First-principles data

At the HSE06+D3 level, γ′-GaSe (R-3m) (at 3 GPa) shows a change in volume of -8.710 %. At the r²SCAN level, Au3Li (P4/mmm) (remark: doubtful) shows a mean Fermi velocity of 10.59 10⁵ m/s. According to WC, Ru3AgCu2 (P4/mmm) has a density of states within about 0.2 eV of the Fermi level of 1.417 states/eV per atom. At the r²SCAN level, MgPb<sub>2</sub>S<sub>3</sub> (P3m1) shows a formation energy of -0.86 eV/atom. At the HSE06 level, InFeBr<sub>6</sub> (P-1) shows a theoretical band gap of 1.75 eV. At the r²SCAN level, AuRhO<sub>2</sub> (P6<sub>3</sub>/mmc) (remark: doubtful) shows a hole mass (harmonic mean over directions) of 4.182 m_e. According to HSE06, ScMn<sub>5</sub> (F-43m) (remark: not the ground state; doubtful) has a formation energy of 0.23 eV/atom. According to PBEsol+DMFT, Ti<sub>2</sub>TaSi<sub>2</sub> (P4/mbm) has a largest lasting moment of a d shell in the paramagnet of 0.084 μB, a largest instantaneous moment of a d shell of 1.618 μB and a mass enhancement of the quasiparticles of 1.088. According to r2SCAN+SOC, CaPd2Au4 (I4/mmm) has a density of states within about 0.2 eV of the Fermi level of 0.336 states/eV per atom. At the r2SCAN+SOC level, V<sub>2</sub>Pt<sub>3</sub>Zn (P4/mmm) (+1.5% uniaxial strain along [001], other dimensions held) shows a density of states within about 0.2 eV of the Fermi level of 0.574 states/eV per atom, an energy relative to the unstrained cell of 3.327 meV/atom and a uniaxial stress, positive in tension of 4.953 GPa. At the LDA level, Ge<sub>3</sub>C (R-3m) shows a density of states within about 0.2 eV of the Fermi level of 0.093 states/eV per atom. According to rVV10, ordered Hf<sub>0.5</sub>Ti<sub>0.5</sub>SeTe (P2/m) has a shortest distance from Hf to its first shell of neighbours of 2.692 Å and a longest distance from Hf to its first shell of neighbours of 2.891 Å. According to PET-OMAD-S+D3(BJ) (machine-learned potential), CsMg<sub>2</sub>Hg<sub>2</sub>As<sub>3</sub> (Pmmm) has a volume of 24.5 Å³/atom. At the r²SCAN level, KAuSeS (Pmc2<sub>1</sub>) shows a volume of 26.4 Å³/atom. At the GGA-PBEsol level, Cs<sub>2</sub>Al<sub>2</sub>P<sub>2</sub>S (C2/m) (-1% biaxial strain in the (001) plane) shows a volume of 26.8 Å³/atom. According to r²SCAN, BaHfN2 (P4/nmm) has a lowest optical phonon at the zone centre (negative if imaginary) of 70.99 cm⁻¹, a mean electronic relative permittivity of 6.490 and a long-wavelength refractive index (mean over directions) of 2.548. According to N12-SX, ZnHgWO<sub>4</sub> (Cc) (remark: doubtful: it includes the strain energy of another functional's geometry) has an energy of mixing from Zn2WO4 and Hg2WO4 in the C2/c structure of -110.7 meV/atom. At the LDA level, SrCaZnGa (Amm2) shows a volume of 25.5 Å³/atom. In experiments on Ag3CuS2 (I41/amd), the volume is 18.41 Å³/atom (diffraction). At the GGA-PBEsol level, Ag<sub>3</sub>CuS<sub>2</sub> (R-3m) shows a volume of 23.4 Å³/atom. At the LDA level, MgGeP2 (I-42d) (-1% biaxial strain in the (100) plane) shows a volume of 21.3 Å³/atom. According to r2SCAN+rVV10, GeBi<sub>2</sub>S<sub>4</sub> (R-3m) (remark: doubtful) has a hole mass (harmonic mean over directions) of 0.427 m_e. At the evGW0@PBEsol level, Sc<sub>2</sub>InN<sub>3</sub> (P-3m1) (+0.5% uniaxial strain along [0001]) shows a theoretical band gap of 2.25 eV. At the GGA-PBEsol level, ordered Sc<sub>2</sub>Te<sub>2.5</sub>Se<sub>0.5</sub> (C2) shows a bulk modulus of 55 GPa. According to r²SCAN, PbIn<sub>4</sub>P<sub>4</sub>Se (R3m) has a formation energy of -0.32 eV/atom.